Calculated properties

When post-perovskite CaSnO₃ (uniaxial [100] strain of +2%) is calculated with r²SCAN+D3(BJ)-ATM, the static dielectric constant ε_0 is 12.7. Measurements on unstrained CaSnO3 (Pnma) find a static permittivity of 14 (ceramic).
We ran r²SCAN+D4 on RbBeCl₃ (No. 36) and found that its static dielectric constant ε_0 is 5.2.
We ran DFT-r2SCAN on CaZrGeO₅ (No. 15) (+0.8% (001) biaxial strain) and found that its static dielectric constant ε_0 is 23.5.
We ran r²SCAN+D4 on Sr₂SiF₈ (No. 12) and found that its static dielectric constant ε_0 is 5.9.
We ran DFT-PBEsol on Hf₃GeO₈ (No. 47) (remark: doubtful: two programs disagree under PBEsol) and found that its static dielectric constant ε_0 is 28.1.
When Sr3Ga3Ge2SbO14 (P321) (+1.5% biaxial strain in the (0001) plane) is calculated with r²SCAN+D3(BJ), the static dielectric constant ε_0 is 12.9.
We ran DFT-r2SCAN on LiS (P-1) and found that its static dielectric constant ε_0 is 8.8.
We ran DFT-r2SCAN on ScInGa₂N₄ (No. 82) and found that its static dielectric constant ε_0 is 11.3.
When CsIF (No. 139) is calculated with DFT-PBEsol, the static dielectric constant ε_0 is 10.8.
When KCaClBr₂ (No. 63) is calculated with DFT-PBEsol, the static dielectric constant ε_0 is 6.6.
When Li₂AcAlTeSe₂S (No. 1) is calculated with DFT-r2SCAN, the static dielectric constant ε_0 is 14.0.
We ran DFT-r2SCAN on Nb2MoO8 (P1) (+1.6% biaxial strain in the (001) plane) and found that its static dielectric constant ε_0 is 19.3.
We ran DFT-PBEsol on Li₂BaSe₂ (No. 164) and found that its static dielectric constant ε_0 is 10.4.
When K₂TaNbO₆ (No. 146) is calculated with DFT-PBEsol, the static dielectric constant ε_0 is 11.0. As measured, KTa0.50Nb0.50O3 (alloy) has a static permittivity of 290 (at 12.5 GHz, 350 nm film on R-plane sapphire, resonant cavity).
When LaScIn₂N₄ (No. 12) is calculated with DFT-PBEsol, the static dielectric constant ε_0 is 81.9.
When K2NaLuF6 (I4/m) (on the lattice of Rb2NaLuF6) is calculated with DFT-r2SCAN, the static dielectric constant ε_0 is 13.1.
We ran r²SCAN+D3(BJ) on K₂SeS (No. 186) and found that its static dielectric constant ε_0 is 6.1.
We ran DFT-r2SCAN on GaAl₄BAs₆ (No. 8) (constrained to the GaAl₄BP₆ lattice) (remark: doubtful) and found that its static dielectric constant ε_0 is 10.4.
We ran DFT-PBEsol on chalcopyrite-type ZnGeP₂ ([100], [001] shear strain component = +3.38%) (remark: doubtful) and found that its static dielectric constant ε_0 is 13.9. Experiment gives unstrained ZnGeP2 (chalcopyrite, I-42d) a static permittivity of 11.48.
When In2Al3PAs4 (I-4m2) (at 6 GPa) is calculated with DFT-r2SCAN, the static dielectric constant ε_0 is 11.0.
When Ba₃Cd₃SbAs₂H₃ (No. 146) (constrained to the Ba₃Mg₃SbAs₂H₃ lattice) is calculated with DFT-PBEsol (remark: doubtful), the static dielectric constant ε_0 is 19.0.
We ran DFT-r2SCAN on Ba₃MoO₆ (No. 12) (-0.75% (001) biaxial strain) and found that its static dielectric constant ε_0 is 34.0.
We ran DFT-PBEsol on Ga₂Al₃As₅ (No. 8) (at p = 1 GPa) and found that its static dielectric constant ε_0 is 12.8.
We ran DFT-r2SCAN on AlSnO₃ (No. 162) (constrained to the AlGeO₃ lattice) and found that its static dielectric constant ε_0 is 17.0.
We ran DFT-PBEsol on scheelite CaWO₄ (+1.5% (001) biaxial strain) and found that its static dielectric constant ε_0 is 11.7. Experiment gives unstrained CaWO4 (I41/a) a static permittivity of 10.7 (powder, microwave permittivity measurement).
We ran DFT-PBEsol on LiLuS₂ (No. 141) and found that its static dielectric constant ε_0 is 19.1.
We ran r²SCAN+D4 on RbKGaF₅ (No. 47) and found that its static dielectric constant ε_0 is 5.6.
When NaYO₂ (No. 194) (uniaxial [11-20] strain of -1%) is calculated with DFT-r2SCAN, the static dielectric constant ε_0 is 13.8.
When two-layer pseudowollastonite (CaSiO₃) (No. 15) (uniaxial [001] strain of -1.2%) is calculated with DFT-PBEsol, the static dielectric constant ε_0 is 10.4. In experiments on unstrained CaSiO3 (α, C2/c), the static permittivity is 6.82 (ceramic, microwave frequency).
When AlB₂P₂As (No. 119) is calculated with DFT-PBEsol (remark: doubtful), the static dielectric constant ε_0 is 11.1.
We ran DFT-r2SCAN on Mg₂In₂O₅ (No. 160) and found that its static dielectric constant ε_0 is 12.7.
When NaAg₂ScCl₆ (No. 148) (uniaxial [1-100] strain of +1%) is calculated with DFT-PBEsol, the static dielectric constant ε_0 is 10.1.